DFT results

tetragonal SrHg5In in #119 by DFT-r2SCAN → energy of formation -0.24 eV per atom
hexagonal AgO in #194 by DFT-PBE → energy of formation 0.12 eV per atom [observed: AgO (P21/c): formation enthalpy -12 kJ/mol (at 298 K)]
KMg4As3 in R-3m by r2SCAN+rVV10 → energy of formation -0.79 eV per atom
rhombohedral KBe2(BO3)F2 in #155 by DFT-r2SCAN → energy of formation -3.04 eV per atom
orthorhombic CrNi3B5 in #63, non-spin-polarized by DFT-r2SCAN → energy of formation -0.25 eV per atom
Mg4CdS5 in I-4m2 by r2SCANh → energy of formation -1.51 eV per atom
NiFeO2(OH)2 in P1 by r2SCAN+rVV10 → energy of formation -1.29 eV per atom
trigonal Ti(TeO3)2 in #143 by r2SCAN+rVV10 → energy of formation -1.84 eV per atom
tetragonal YbBiO4 in #88 by DFT-HSE06 → energy of formation -1.86 eV per atom
tetragonal CuPd2F6 in #136 by DFT-r2SCAN → energy of formation -1.51 eV per atom
tetragonal La4NpN5 in #139 by DFT-r2SCAN → energy of formation -1.53 eV per atom
rhombohedral PbNi3O6 in #146 by r2SCAN+U → energy of formation -1.00 eV per atom
Cs4CaCdSe4 in I222 by r2SCAN+rVV10 → energy of formation -1.45 eV per atom
hexagonal TiSbI3Cl4 in #186 by r2SCAN+D4 → energy of formation -1.19 eV per atom
monoclinic FeF2 in #10 by r2SCAN+U+rVV10 → energy of formation -2.48 eV per atom [observed: FeF2 (P42/mnm): formation enthalpy -702.9 kJ/mol (298 K)]
orthorhombic Li2Si2O5 in #37 by DFT-r2SCAN → energy of formation -2.83 eV per atom [observed: formation enthalpy -2560 kJ/mol (powder, 298.15 K, hydrofluoric acid solution calorimetry)]
tetragonal LuB2C2 in #127 by DFT-PBEsol → energy of formation -0.43 eV per atom
rhombohedral GdPdAuIn in #166 by DFT-r2SCAN → energy of formation -0.77 eV per atom
Pt4Sn7Sb6 in R3 by DFT-PBE → energy of formation -0.34 eV per atom
tetragonal NaLuF4 in #141 by DFT-r2SCAN → energy of formation -3.94 eV per atom
hexagonal Y2Os3Ir in #194 by DFT-PBE → energy of formation -0.44 eV per atom
Gd4Pt3Tl4 in P-43m by DFT-r2SCAN → energy of formation -0.66 eV per atom
Pu2Mo3Si4 in P21/c by DFT-r2SCAN → energy of formation -0.56 eV per atom
Cs2NaCeF6 in R-3m by r2SCAN+U → energy of formation -3.53 eV per atom